Computed values

With PET-OMAD-S (machine-learned potential), we obtain for chalcopyrite CuInS2 (I-42d) a bulk modulus B of 73 GPa. Measurements on CuInS2 (I-42d) find a bulk modulus of 71.1 GPa (chalcopyrite).

Calculations on wurtzite zinc telluride (P6_3mc) with DFT (PBEsol) yield a bulk modulus B of 50 GPa. As measured, ZnTe (cubic ZnS type, F-43m) has a bulk modulus of 51 GPa (mean cation polyhedral modulus, equals crystal's by symmetry).

With DFT (PBEsol), we obtain for La4PSe3 (Pm-3m) a bulk modulus B of 80 GPa.

Calculations on Ta2IrCu (I4/mmm) with r2SCAN meta-GGA yield a bulk modulus B of 240 GPa.

Calculations on rock-salt potassium fluoride (at p = 5 GPa) with PET-OMAD-S (machine-learned potential) yield a bulk modulus B of 57 GPa. In the lab, KF (Fm-3m) at ambient pressure shows a bulk modulus of 31.6 GPa.

With DFT (PBEsol), we obtain for Mg3ZnO4 (Pm-3m) a bulk modulus B of 168 GPa.

With DFT (PBEsol), we obtain for CdMgSe2 (P3m1) a bulk modulus B of 50 GPa.

Calculations on palladium silicide (Pd2Si) (Fm-3m) with DFT (PBE) yield a bulk modulus B of 155 GPa.